| Compound | Symmetry | Case | Functional | Atomic volume [Å^3/atom] | expt. |
|---|---|---|---|---|---|
| V (vanadium) | Im-3m | at p = 8 GPa | MEAM (force field) | 13.3 | V (Im-3m) at ambient pressure: volume = 13.72 Å³/atom (diffraction) |
| zinc-blende ZnS | F-43m | - | Stillinger-Weber (force field) | 19.7 | volume = 19.09 Å³/atom (diffraction) |
| hcp yttrium | - | - | RPBE | 34.0 | volume = 33.79 Å³/atom (diffraction) |
| B3 aluminum phosphide | - | +2.4% (001) biaxial strain | GFN1-xTB (tight binding) | 22.0 | - |
| RuIr | P4/mmm | - | PET-OMAD-S (machine-learned potential) | 13.7 | - |
| face-centered cubic lithium | - | - | optB86b-vdW | 20.7 | volume = 21.35 Å³/atom (diffraction) |
| δ-lithium aluminate | - | - | PBEsol | 7.8 | LiAlO2 (P41212): volume = 10.43 Å³/atom (345 K, diffraction) |
| CsO3Cl | R3m | - | r2SCAN | 19.4 | volume = 19.67 Å³/atom (298 K, diffraction) |
| w-BN | P63mc | at 16 GPa | PBEsol | 5.7 | BN (F-43m) at ambient pressure: volume = 5.91 Å³/atom (diffraction) |
| zircon lutetium orthovanadate | - | - | LDA | 12.2 | volume = 12.80 Å³/atom (298 K, diffraction) |
| 4H-silver | P6_3/mmc | starting from the P63/mmc structure | PBE | 18.0 | volume = 18.04 Å³/atom (diffraction) |
| zinc-blende BeSe | F-43m | +2.4% uniaxial strain along [110] | SCAN | 17.4 | - |
| D022 niobium trialuminide | I4/mmm | - | LDA | 15.3 | - |
| CoRu3Al4 | Im-3m | - | PBEsol | 12.8 | - |
| B2 ScMg | - | - | PBEsol | 22.6 | - |
| CaMg2Sb2 | P-3m1 | - | PET-OMAD-S (machine-learned potential) | 27.7 | volume = 28.51 Å³/atom (diffraction) |
| CuAu-ordered InGaSb2 | P-4m2 | - | PET-OMAD-S (machine-learned potential) | 31.5 | - |
| α-quartz-type beryllium fluoride | - | - | PBEsol | 11.5 | volume = 11.21 Å³/atom (100 K, diffraction) |
| AuCu3-type YIn3 | Pm-3m | - | PBE | 25.0 | volume = 24.33 Å³/atom (diffraction) |
| GaAlAs2 | P3m1 | at p = 2 GPa | PBEsol+D3(BJ) | 21.6 | - |
| fcc scandium dihydride | - | - | PBE | 9.0 | volume = 9.12 Å³/atom (diffraction) |
| CdZnS2 | P-4m2 | - | PET-OMAD-S (machine-learned potential) | 21.8 | - |
| BAl2P2As | I-4m2 | - | PBEsol | 18.0 | - |
| wurtzite BP | P63mc | +2% biaxial strain in the (0001) plane | PET-OMAD-S (machine-learned potential) | 12.0 | unstrained BP (F-43m): volume = 11.68 Å³/atom (diffraction) |
| Al (aluminum) | Fm-3m | - | PBE | 16.4 | volume = 16.41 Å³/atom (diffraction) |
| MoSi3C4 | P3m1 | - | PBEsol | 10.9 | - |
| Na2AuSn | F-43m | - | r2SCAN | 21.3 | - |
| fluorite cadmium fluoride | - | +1.6% (001) biaxial strain | PET-OMAD-S (machine-learned potential) | 13.3 | unstrained CdF2 (Fm-3m): volume = 13.03 Å³/atom (diffraction) |
| zinc-blende ZnSe | - | -1.6% (001) biaxial strain | SevenNet-0 (machine-learned potential) | 23.4 | unstrained ZnSe (F-43m): volume = 22.55 Å³/atom (diffraction) |
| GaAlP2 | P3m1 | - | PBEsol | 20.3 | - |
| TiTaC2 | P4/mmm | - | PBE | 10.8 | - |
| Hf2VCN2 | P3m1 | - | PET-MAD-S 1.6 (machine-learned potential) | 10.9 | - |